With PBE+U, we obtain for O$_{8}$Rb$_{3}$V$_{3}$ (space group No. 164) a largest atomic spin magnetic moment of 1.840 μ_B. With GGA-PBE, we obtain for Ba$_{2}$CoO$_{7}$Si$_{2}$ (space group No. 113) (spin-polarized, FM) a largest atomic spin magnetic moment of 2.482 μ_B. With HSEsol, we obtain for Nb$_{3}$O$_{8}$V (space group No. 65) a largest atomic spin magnetic moment of 2.320 μ_B. Calculations on Ba5MoV4O15 (space group Cmmm) with PBE+U yield a largest atomic spin magnetic moment of 1.490 μ_B. Calculations on Mg17La2Mn4 (space group Cm) with GGA-PBE yield a largest atomic spin magnetic moment of 3.290 μ_B. With PBE+U, we obtain for SrFe3Ti4O12 (space group Im-3) a largest atomic spin magnetic moment of 3.730 μ_B. Calculations on F$_{4}$KNaNi (space group No. 42) (at 2.5 GPa) with r2SCAN meta-GGA yield a largest atomic spin magnetic moment of 1.707 μ_B. Calculations on S$_{4}$VW (space group No. 187) with HSE06 hybrid DFT yield a largest atomic spin magnetic moment of 0.988 μ_B. Calculations on MnSiN$_{2}$ (manganese silicon nitride) (space group No. 33) with LAK yield a largest atomic spin magnetic moment of 4.293 μ_B. Calculations on Ni$_{4}$O$_{8}$PbTi (space group No. 216) with r2SCAN meta-GGA (remark: not the ground state) yield a largest atomic spin magnetic moment of 1.621 μ_B. Calculations on FeLi$_{2}$O$_{8}$S$_{2}$ (space group No. 14) with r2SCAN meta-GGA yield a largest atomic spin magnetic moment of 3.680 μ_B. Measurements on FeLi2O8S2 (P21/c) find an ordered moment of 3.23 μB (for Fe, 1.85 K, neutron powder diffraction). With r2SCAN meta-GGA, we obtain for MnO$_{8}$SnTa$_{2}$ (space group No. 12) (spin-polarized, FM) a largest atomic spin magnetic moment of 4.513 μ_B.